{"formula": "Nd-Cu-Sn compound NdCu₉Sn₄", "sg": "I4/mcm, tetragonal", "case": "(001) slab", "xc": "r²SCAN", "WF [eV]": 3.72}
{"formula": "Sr7Os4O19", "sg": "C2/m", "xc": "r²SCAN, with faces that a learned potential relaxed and DFT didn't", "E_form of a 5 nm particle from MLFF-relaxed slabs not re-relaxed in DFT [eV/atom]": -2.123}
{"formula": "Fe3TiO6", "sg": "P1", "xc": "r²SCAN+U", "density [g cm⁻³]": 4.98, "energy above the lowest-energy combination of other phases [meV/atom]": 11}
{"formula": "YCuW₂O₈ (yttrium copper tungsten oxide)", "sg": "P2/c, monoclinic", "case": "start: r²SCAN, carriers: electrons", "xc": "G0W0 from r²SCAN, with spin-orbit coupling where it matters, at 300 K", "G0W0 electron density-of-states effective mass [m₀]": 3.61}
{"formula": "Sc₂BiTe (scandium bismuth telluride)", "sg": "Pbcm, orthorhombic", "xc": "r²SCAN+rVV10", "r2SCAN full-QHA average linear CTE at 300 K [ppm/°C]": 12.1, "absolute ratio of negative- to positive-Grüneisen mode contributions to thermal expansion at 300 K, calculated with r²SCAN [%]": 0.00}
{"formula": "Fe-Co compound Fe₂Co₅", "sg": "C2/m, monoclinic", "xc": "r²SCAN", "net spin moment [μB per atom]": 2.18}
{"formula": "RbSc₃S₄ (rubidium scandium sulfide)", "sg": "P6₃/mmc, hexagonal", "xc": "r²SCAN+rVV10", "ΔHf [eV/atom]": -2.08}
{"formula": "Ge1 In4 Sb2 Te1", "sg": "I-42m, tetragonal", "xc": "HSE06 with spin-orbit coupling", "reciprocal-space spacing of the Weyl points (WPs) closest to the Fermi level with the HSE06 hybrid functional [Å⁻¹]": 0.00, "log₁₀(ne/cm⁻³) at 300 K from HSE06": 16.3}
{"formula": "YInTe₃ (yttrium indium telluride)", "sg": "Ama2, orthorhombic", "xc": "r²SCAN+rVV10", "net spin moment [μB per atom]": 0.00}
{"formula": "CuBC₄N₄ (copper(I) tetracyanoborate)", "sg": "P-43m, cubic", "experiment": "density = 1.849 g/cm³ (from X-ray cell)", "xc": "r²SCAN", "density [g cm⁻³]": 1.90, "energy above the lowest-energy combination of other phases [meV/atom]": 492, "cohesive energy (E_coh) [eV/atom]": 5.76}
{"formula": "rock-salt magnesium sulfide", "case": "C on the S site (CS)", "xc": "r²SCAN, against HSE06's band edges", "donor energy level below the bottom of the conduction band [eV]": 2.44, "acceptor ionisation energy (EA − EV) [eV]": 1.61, "depth of the defect's deepest level from the nearer band edge [eV]": 1.82}
{"formula": "InS (indium monosulfide)", "sg": "R-3m, rhombohedral", "experiment": "InS (Pnnm): smallest direct gap = 2.44 eV (single crystal, 300 K, optical measurements); InS (orthorhombic, Pnnm): band gap = 2.07 eV (4.2 K)", "xc": "HSE06", "computed smallest direct gap [eV]": 1.60, "computed Eg (with SOC) [eV]": 1.61}
{"formula": "LiCeO₂ (lithium cerium oxide)", "sg": "P2₁/c, monoclinic", "xc": "r²SCAN", "remark": "the magnetic order is undecided", "net spin moment [μB per atom]": 0.25}
{"formula": "BaMg6Zn2", "sg": "P4/mmm", "case": "(112) surface", "xc": "r²SCAN", "H₂ adsorption energy ΔE_ads in the molecular state from r2SCAN [eV]": -0.06}
{"formula": "MnWO₄ (manganese tungstate)", "sg": "P2/c, monoclinic", "case": "neutral Mn vacancy (VMn)", "xc": "r²SCAN+U", "net moment change per monovacancy (ΔM_vac) [μB]": 7}
{"formula": "Co₃CuN (cobalt copper nitride)", "sg": "Pm-3m, cubic", "xc": "r²SCAN", "K0 [GPa]": 214}